DFT results

TaHfSi(001) surface (space group I4/mmm), 21.7 Å film by HSEsol (remark: doubtful: it includes the strain energy of another functional's geometry) → surface energy σ 2.21 J m⁻²
MoTi4C5 (space group R-3m), substitutional silicon on the carbon site (site 1 of 3), 1 in 20 by r²SCAN → electronic DOS in a window of about ±0.4 eV centered on the Fermi energy 0.265 states/eV per atom
Hf6TiN7 (space group I4/mmm) by r²SCAN+D3(BJ)-ATM → ΔHf -1.94 eV atom⁻¹
Ta3S4 (space group P63/m), (0001) surface, 5.0 Å film by PBEsol → vacuum work function 4.25 eV
Re2SSe2Te (space group P-1) by rVV10 → directional harmonic mean hole mass ⟨1/mh*⟩⁻¹ 0.874 mₑ, isotropic shear modulus μ (Hill approximation) 28.69 GPa, modulus of elasticity (Hill average) 72.48 GPa, Voigt-Reuss-Hill Poisson ratio ν_VRH 0.263
Al3Ti2Hf2 (space group Cmmm) by PBEsol → electronic DOS in a window of about ±0.4 eV centered on the Fermi energy 0.602 states/eV per atom
Mg5CaAs4 (space group P-3m1) by SG4 → directional harmonic mean hole mass ⟨1/mh*⟩⁻¹ 0.192 mₑ
LaZnF5 (space group C2/c), neutral Zn vacancy, 28-atom cell by PBEsol → total spin moment per cell 2 μB, largest single-site spin moment (m_max) 0.200 μB
Bi3Se4 (space group R-3m), substitutional gallium on the bismuth site (site 2 of 2), 1 in 12 by rev-vdW-DF2 → substitution energy -0.51 eV
VTiNb2S5O3 (space group Cm) by MS0 → magnetic moment 0.17 Bohr magnetons per atom
Cd4S3Te (space group P-4m2), substitutional antimony on the sulfur site (site 2 of 2), 1 in 12 by r²SCAN (remark: doubtful) → total spin moment per cell 0.333 μB, largest single-site spin moment (m_max) 0.137 μB
BaSi2 (space group P6/mmm) by WC → electronic DOS in a window of about ±0.4 eV centered on the Fermi energy 0.544 states/eV per atom
Mg3Ga, (111) film, about 12 Å thick, with In for the outermost Ga by HISS → computed band gap 0.00 eV
Zr4Ca3SrO12 (space group P-42m) by MACE-MPA-0+D3(BJ) (machine-learned potential) → ΔHf -3.44 eV atom⁻¹
CuAgCo (space group C2/m), neutral copper on the cobalt site, 36-atom cell by HISS → electronic DOS in a window of about ±0.4 eV centered on the Fermi energy 0.212 states/eV per atom, spin polarisation near the Fermi level -11.64 %, total spin moment per cell 21.43 μB, largest single-site spin moment (m_max) 2.001 μB
SrHfO3 (space group Pnma), Ca substituting for Hf, 1 in 8 by WC → total spin moment per cell 2 μB, largest single-site spin moment (m_max) 0.193 μB
ZrSc2YSb2(100) surface (space group I4mm), 8.3 Å film by SCAN+rVV10 → electronic DOS in a window of about ±0.2 eV centered on the Fermi energy 1.086 states/eV per atom
Al11MnLa (space group P-1), substitutional mercury on the aluminum site (next to 10 Al), 1 in 22 by optB88-vdW (remark: doubtful: it includes the strain energy of another functional's geometry) → substitution energy 0.64 eV
VTiS3 (space group P2_1/m), substitutional phosphorus on the sulfur site (4-fold site), 1 in 18 by HSE06 (remark: doubtful: it includes the strain energy of another functional's geometry) → substitution energy 1.25 eV
AgIrMo5Ti (space group Pmm2), neutral silver vacancy, 32-atom cell by r²SCAN → mean outward displacement of first-shell atoms from the defect site -0.105 Å, largest displacement of a host atom 0.164 Å
Cd2BeO3(110) surface (space group Cmc2_1), 10.0 Å film by SG4 (remark: doubtful: it includes the strain energy of another functional's geometry) → surface energy σ 1.73 J m⁻²
IrAsTe (space group P213), Se substituting for As, 1 in 8 by PBEsol → substitution energy 0.68 eV
Al5CoY (space group P4/mmm), neutral aluminum on the cobalt site, 28-atom cell, from the pure elements by HSE06 (remark: doubtful: it includes the strain energy of another functional's geometry) → E_f 2.06 eV
ZrZn2F8 (space group C2/m) by r²SCAN → directional harmonic mean hole mass ⟨1/mh*⟩⁻¹ 2.636 mₑ
PdIrLa4Te2 (space group P2/m), neutral palladium on the tellurium site (site 2 of 2), 32-atom cell by r²SCAN → electronic DOS in a window of about ±0.4 eV centered on the Fermi energy 0.609 states/eV per atom
SnGePbSi5 (space group Cm) by PBEsol (remark: doubtful: the cell and its end members may not have kept one structure) → mixing enthalpy with respect to P-42m SnGeSi6 and P-42m SnGePb6 95.13 meV atom⁻¹
VBaF6(11-20) surface (space group R-3m), 7.4 Å film by r²SCAN → ionization potential (IP) 6.46 eV
LaMg2As2(11-20) surface (space group P-3m1), 10.9 Å film by MS0 → vacuum work function 2.86 eV
PdTaTe5 (space group Cmcm) by HSE06+D3(BJ) → computed band gap 0.00 eV; vs measured: band gap = 0 eV (layered orthorhombic, metallic, no gap)
Cu2ScLuO2Se2 (space group P4mm), neutral copper vacancy, 32-atom cell by PBEsol → mean outward displacement of first-shell atoms from the defect site -0.058 Å, largest displacement of a host atom 0.072 Å
HfZrMo, (100) film, about 8 Å thick, with Ti for the outermost Zr by HISS → electronic DOS in a window of about ±0.2 eV centered on the Fermi energy 0.809 states/eV per atom
Cd2Li2RbCsTe4 (space group C222) by HSE06 → me* 0.19 mₑ